{"formula": "nickel monoboride", "sg": "Cmcm", "xc": "hybrid DFT (HSE06)", "V/N [Å3/atom]": 7.8, "experimental value": "volume 8.02 Å³/atom (diffraction)"}
{"formula": "Ir3Ge7-type molybdenum antimonide", "xc": "rVV10", "V/N [Å3/atom]": 23.4}
{"formula": "hcp Ru", "sg": "P63/mmc", "xc": "RPBE", "V/N [Å3/atom]": 14.0, "experimental value": "volume 13.55 Å³/atom (diffraction)"}
{"formula": "alpha-silver gallium oxide", "xc": "r²SCANh", "bulk modulus B_0 [GPa]": 165, "experimental value": "bulk modulus 169 GPa (3-layer polytype, powder, synchrotron XRD to 9.7 GPa)"}
{"formula": "cadmium telluromolybdate", "sg": "P-421m", "xc": "PBE0", "lattice parameter a [Å]": 5.279, "lattice parameter c [Å]": 9.355, "experimental value": "a = 5.284, c = 9.059 Å (powder X-ray diffraction)"}
{"formula": "K2Ce(PO4)2", "sg": "I41/amd", "case": "geometry optimized with r2SCAN", "xc": "DD-r²SCANH with spin-orbit coupling", "computed minimum direct energy gap [eV]": 4.69, "experimental value": "K2Ce(PO4)2 (P21/c): band gap 2.46 eV (optical absorption)"}
{"formula": "gadolinium aluminate perovskite", "sg": "Pnma", "xc": "PBE+D3", "total (electronic + ionic) dielectric constant": 20.2, "experimental value": "static permittivity 19.5 (orthorhombic, microwave frequencies)"}
{"formula": "rock-salt EuTe", "sg": "Fm-3m", "xc": "BLYP", "m_spin(Eu) [Bohr magnetons]": 6.90, "experimental value": "ordered moment 6.94 μB (NaCl type, for Eu, extrapolated to 0 K)"}
{"formula": "cesium holmium zinc telluride CsHoZnTe3", "sg": "Cmcm", "xc": "LAK", "ΔH_f [eV per atom]": -1.23}
{"formula": "wurtzite CdS", "sg": "P63mc", "xc": "revTPSS", "lattice parameter a [Å]": 4.184, "lattice parameter c [Å]": 6.765, "experimental value": "a = 4.136, c = 6.713 Å (hexagonal)"}
{"formula": "CZTS", "sg": "I-4", "case": "geometry optimized with r2SCAN", "xc": "PBEsol with ACBN0's U's", "computed electronic band gap [eV]": 0.82}
{"formula": "gadolinium iron borate", "sg": "R32", "xc": "PBE0", "ΔH_f [eV per atom]": -2.40}
{"formula": "LaV2Al20 intermetallic", "sg": "Fd-3m", "xc": "revPBE+D3", "ΔH_f [eV per atom]": -0.20}
{"formula": "KEuGeS4", "sg": "P21", "xc": "hybrid DFT (HSE06)", "total magnetic moment per atom [Bohr magnetons per atom]": 0.86}
{"formula": "orthorhombic lanthanum rhodate", "case": "geometry optimized with r2SCAN", "xc": "G0W0@r²SCAN", "computed electronic band gap [eV]": 1.61, "experimental value": "band gap 1.6 eV"}
{"formula": "L21-Ni2TiAl", "xc": "BEEF-vdW", "V/N [Å3/atom]": 12.9}